Formula  Symmetry  Case  Theory  Remark  Theoretical band gap [eV]  experimental value
Al2CS  P-3m1  -  hybrid DFT (HSE06)  -  3.4  -
Ga2Ti7O6  C2/m  -  DFT (r2SCAN)  -  0.0  -
lithium orthozirconate  Cmcm  -  hybrid DFT (HSE06)  -  6.1  -
Ag2GaBS4  I-4  -  hybrid DFT (HSE06)  -  2.8  -
SrAl2SiO3N2  P2_12_12_1  -  hybrid DFT (HSE06)  -  5.3  -
trirutile zinc antimonate  -  -  hybrid DFT (HSE06)  -  2.7  optical gap 3.38 eV (the weak onset of a forbidden direct transition, at an unstated temperature, from a Tauc plot, on a single crystal)
Si2TeS2  Cc  -  hybrid DFT (HSE06)  -  2.2  -
Al2Ge2O7  C2/c  -  G0W0 with spin-orbit coupling  -  7.0  -
KInTe2  I4/mcm  -  DD-RSH-CAM with spin-orbit coupling  -  2.0  -
USn3  Pm-3m  -  DFT (r2SCAN)  -  0.0  band gap 0 eV (a metal, no gap)
Zr6CI12  R-3  -  hybrid DFT (HSE06)  -  0.7  -
silver diphosphide  P2_1/c  -  hybrid DFT (HSE06)  -  1.2  -
TiGe2O6  P4_2/mnm  -  hybrid DFT (HSE06)  -  3.3  -
VNiP  Pnma  -  DFT (r2SCAN)  -  0.0  -
Pr3CdN  I4/mcm  spin-paired calculation  DFT (r2SCAN)  4f levels left out  0.0  -
LT-zirconium(IV) molybdate  -  -  r2SCANh  -  4.5  -
β-mercury(II) sulfide  F-43m  -  hybrid DFT (HSE06)  -  0.4  HgS (F-43m): optical gap 0.54 eV (film, absorption edge from transmission and reflection)
Cs3Mo2O7Br  P6_3/mmc  -  hybrid DFT (HSE06)  -  4.2  -
hafnium oxysulfide  P2_13  -  DD-r2SCANH with spin-orbit coupling  -  4.2  -
silver orthothiophosphate  Pmn2_1  -  hybrid DFT (HSE06)  -  2.2  band gap 2.43 eV (powder, diffuse reflectance)
MgMoF6  R-3  -  hybrid DFT (HSE06)  -  2.3  -
CaTiPd6  P4/mmm  -  DFT (r2SCAN)  -  0.0  -
ordered MgSe0.75S0.25  R3m  -  hybrid DFT (HSE06)  -  3.7  -
wallisite (TlPbCuAs2S5)  -  -  hybrid DFT (HSE06)  -  2.2  -
Sc3MoN4  P-1  -  hybrid DFT (HSE06)  -  0.3  -
CdIn4P4Se  R3m  -  hybrid DFT (HSE06)  -  1.2  -
BaHf(BO3)2  R-3c  -  PBE0  -  7.5  -
Ag2MgSiO4  I-4  -  hybrid DFT (HSE06)  -  2.4  -
Sr2CuGa7  P4mm  -  DFT (r2SCAN)  -  0.0  -
Cu3HfTe4  P-43m  -  rev-vdW-DF2  -  0.0  -
CeZr7O16  P-4m2  -  hybrid DFT (HSE06)  -  4.0  -
Ga2SeS  P-3m1  -  hybrid DFT (HSE06)  -  2.1  -